DFT results

Task: estimate the HSE06 result for ZrTiC$_{2}$ (space group P$\bar{3}$m1, No. 164).
Answer: elastic modulus C$_{33}$ 491.0 GPa, elastic modulus C$_{44}$ 183.9 GPa, ν$_{H}$ 0.208, polycrystalline longitudinal sound velocity 9.145 km/s, aggregate shear-wave velocity V$_{S}$ 5.553 km/s and θ$_{D}$ from the mean sound velocity 810.4 K

Task: estimate the HSE06 result for RuCoAg$_{2}$Al$_{6}$ (space group P3m1, No. 156).
Answer: calculated VBM–CBM gap 0.00 eV

Q: What does LDA give for CsSrBi (space group P4/nmm) (at 3 GPa)?
A: The average volume per atom is 40.2 Å3/atom.

As measured, NbSe2 (P-6m2) has a volume of 22.24 Å³/atom (diffraction).
Q: What does rev-vdW-DF2 give for 4H-NbSe2 (space group P-6m2)?
A: The average volume per atom is 21.6 Å3/atom.